Calculated properties

Ni-Co-Cd compound NiCo2Cd3 (P4/mmm) by PET-OMat-S (machine-learned potential) -> bulk modulus 106 GPa
Sc-V-Ru compound Sc3VRu4 (P4/mmm) by HSE -> bulk modulus 183 GPa
iron molybdenum germanide Fe3Mo3Ge2 (R32) by r2SCAN+rVV10 (remark: doubtful: it includes the strain energy of another functional's geometry) -> energy of formation 0.11 eV per atom
ZnTlF6 (P-1), on the lattice of HgTlF6 by rVV10 -> density of states within about 0.2 eV of the Fermi level 0.835 states/eV per atom
Ta-V-Co-Mo compound Ta2VCo2Mo (C2/m) by HSE -> energy of formation 0.09 eV per atom
copper tin telluride Cu2SnTe3 (Imm2), at 3 GPa by GGA-PBEsol -> lowest optical phonon at the zone centre (negative if imaginary) 39.84 cm⁻¹
Co2 Gd2 Ge1 Si5 (Amm2) by r²SCAN (remark: without LO-TO splitting) -> top optical phonon 422 cm⁻¹
Pt-Rh-Cu-Al compound PtRhCuAl3 (Pmm2) by r²SCAN -> electron-phonon coupling constant λ 0.427, electrons' mean free path at 300 K 7.007 nm
gallium(III) oxide (R3m) by GGA-PBEsol -> energy of formation -1.87 eV per atom [experiment: Ga2O3 (C2/m): formation enthalpy -1080 kJ/mol (298 K)]
cadmium gallium tin oxide CdGa2SnO6 (P-3m1) by LDA (remark: doubtful: it includes the strain energy of another functional's geometry) -> energy of formation -1.77 eV per atom
Ru-In compound RuIn3 (P4_2/mnm), -2.4% biaxial strain in the (110) plane by r²SCAN -> lattice constant a 7.001 Å, lattice constant c 7.123 Å, density 8.484 g/cm³, mean distance to the nearest neighbour 2.643 Å, shortest distance from In to its first shell of neighbours 2.607 Å, longest distance from In to its first shell of neighbours 2.754 Å [experiment: unstrained RuIn3 (P42/mnm): a = 7.003, c = 7.247 Å (diffraction)]
Ti-In compound Ti3In (I4/mmm) by GGA-PBEsol -> volume 17.5 Å³ per atom
ordered Sn0.8Ge0.2S (I4) by r²SCAN -> volume 24.2 Å³ per atom
lithium mercury iodide Li2HgI4 (I-42m), at 0.5 GPa by HISS -> calculated band gap 3.41 eV
InGaB2N4 (I-42m), -0.8% uniaxial strain along [001] by GGA-PBEsol -> calculated band gap 2.01 eV
CrMo3Ru2 (R-3m), -2.4% biaxial strain in the (11-20) plane by HSE -> volume 14.0 Å³ per atom
CaZnOS (P3m1) by HSE -> volume 17.4 Å³ per atom
Bi1 P1 Sc2 (P6_3/mmc), at 1.5 GPa by r²SCAN -> lowest optical phonon at the zone centre (negative if imaginary) 60.00 cm⁻¹
stannite BeCu2SnSe4 by PET-OMat-S (machine-learned potential) -> volume 22.0 Å³ per atom
S3 Ta1 Te1 W1 (P3m1) by rev-vdW-DF2 -> density of states within about 0.2 eV of the Fermi level 0.454 states/eV per atom
ZnO2 (Pa-3), +0.5% biaxial strain in the (110) plane by DD-r2SCANH -> calculated smallest direct gap 5.863 eV
strontium yttrium scandium telluride SrYScTe4 (P2/m), +0.8% biaxial strain in the (001) plane by PET-OMAD-S (machine-learned potential) (remark: without LO-TO splitting) -> top optical phonon 216 cm⁻¹
Mn-Fe-Ni-Ga compound MnFeNiGa (F-43m), at 5 GPa by SCAN -> net moment 1.02 μB per atom [experiment: MnFeNiGa (F-43m) at ambient pressure: saturation moment per atom 0.8625 μB (5 K, SQUID magnetometry)]
Ca4 Se3 Sr2 Te3 (C2/m) by MS0 -> energy of formation -1.96 eV per atom
TiNb2Mo3 (Cmm2), +2.4% biaxial strain in the (100) plane by vdW-DF2 -> density of states within about 0.2 eV of the Fermi level 1.180 states/eV per atom, energy relative to the unstrained cell 16.25 meV/atom, mean in-plane stress, positive in tension 6.004 GPa
Ni-Cu-Ga compound Ni2CuGa (P4/mmm), +6.75% shear strain between [110] and [001] by HSEsol (remark: without LO-TO splitting) -> top optical phonon 306 cm⁻¹
InGaNBi (Pm) by TM (remark: doubtful: it includes the strain energy of another functional's geometry) -> energy of formation 0.05 eV per atom
Br3 Cl1 F4 Rb2 Sc2 (I4mm) by r2SCAN+D3(BJ) -> static permittivity 6.9
Al2 Cu2 S3 Se1 (C2) by optB88-vdW -> volume 19.6 Å³ per atom
S1 Te1 W1 (R3m), -1% biaxial strain in the (0001) plane by rVV10 (remark: without LO-TO splitting) -> top optical phonon 383 cm⁻¹
Ca-Zn-Sn compound CaZnSn (P6_3mc), at 0.5 GPa by GGA-PBEsol (remark: without LO-TO splitting) -> top optical phonon 226 cm⁻¹
niobium gallium carbide MAX phase, +0.8% biaxial strain in the (10-10) plane by GGA-PBEsol (remark: without LO-TO splitting) -> top optical phonon 658 cm⁻¹